DFT results

When tetragonal Na3RuH7 (space group P4_2/mnm) is calculated with DFT-r2SCAN, the mean atomic volume is 11 Å3/atom. In the lab, it shows a volume of 11.13 Å³/atom (diffraction).
When monoclinic CoP2O6 (space group C2/c) is calculated with r2SCAN+U, the mean atomic volume is 12 Å3/atom. When CoP2O6 (C2/c) is measured, the volume is 11.84 Å³/atom (diffraction).